Relaxed structures from a DFT study of interstitial O in Si3N4 (P31c)

They can include metastable forms and reference structures, such as a clean host or a free molecule. Learned potentials proposed many of the starting structures, and made any amorphous part.

A periodic cell (N48OSi36, charge -1, atomic moments summing to 0.8 μB), relaxed in r2SCAN with forces of up to 0.20 eV/Å left:
85
Lattice="3.8763 -6.7139 5.6197 -7.7525 0 5.6197 -3.8763 -6.7139 -5.6197" pbc="T T T"
N -3.894 -6.705 -3.973
N -2.687 -8.826 -2.591
N -6.369 -6.707 -2.563
N -2.633 -4.595 -2.608
N -8.997 -6.618 -1.406
N -1.72 -11.101 -1.283
N -5.036 -9.34 -1.262
N -1.047 -6.406 -1.272
N -5.387 -4.343 -1.338
N -1.178 -2.617 -1.272
Si -3.593 -8.37 -1.166
N -3.914 -6.679 -1.165
Si -2.599 -5.584 -1.176
Si -5.627 -6.075 -1.093
O -7.291 -5.519 -0.27
Si -1.371 -9.975 -0.011
Si -6.205 -9.521 0.024
Si -0.23 -7.26 -0.003
Si -7.947 -7.117 -0.031
Si -5.21 -3.26 -0.015
Si -2.306 -2.883 0.013
N -2.636 -8.805 0.212
N -6.123 -7.104 0.226
N -2.668 -4.572 0.224
N -1.176 -10.802 1.513
N -8.787 -7.002 1.533
N -1.021 -7.022 1.536
N -5.047 -4.101 1.522
N -1.702 -2.3 1.546
Si 0.301 -11.723 1.636
N -5.535 -9.095 1.601
Si -10.315 -7.82 1.633
Si -3.566 -5.013 1.645
Si -2.544 -7.838 1.651
Si -5.439 -7.38 1.745
N -3.843 -6.718 1.708
Si -1.653 -0.562 1.672
N -7.76 -4.48 2.536
N -0.018 -4.462 2.492
N -3.87 -11.223 2.59
Si -4.147 -12.919 2.83
Si -2.284 -10.541 2.826
Si -7.987 -6.167 2.815
Si -0.237 -6.146 2.808
Si -6.192 -3.824 2.807
Si 1.55 -3.797 2.804
Si -9.108 -3.442 2.82
Si -1.365 -3.423 2.827
Si -5.228 -10.204 2.861
N -6.547 -11.309 3.037
N -2.672 -8.853 3.031
N -6.327 -6.689 3.041
N 1.395 -6.689 3.033
N -2.644 -4.583 3.03
N -6.588 -2.145 3.01
N -1.042 -6.385 4.342
N -5.565 -4.383 4.345
Si -6.5 -12.343 4.427
N -5.042 -9.33 4.363
Si -3.566 -8.413 4.459
N -3.883 -6.706 4.476
Si -5.512 -6.113 4.469
Si 2.199 -6.122 4.464
Si -2.575 -5.561 4.463
Si -7.457 -1.694 4.452
N -7.758 -8.951 5.307
N 0.008 -8.924 5.33
N -3.906 -2.183 5.322
Si -6.189 -9.618 5.626
Si -0.235 -7.244 5.622
Si -5.231 -3.23 5.616
N -6.556 -11.31 5.818
N -2.63 -8.827 5.834
N -6.341 -6.726 5.845
N -2.699 -4.536 5.833
N -6.549 -2.117 5.845
N 1.395 -6.702 5.863
N -1.06 -7.001 7.125
N -5.581 -9.029 7.159
N -5.057 -4.072 7.151
Si -2.578 -7.829 7.262
Si -5.523 -7.291 7.272
N -3.896 -6.701 7.268
Si -3.583 -4.988 7.254
N -3.951 -6.72 10.082
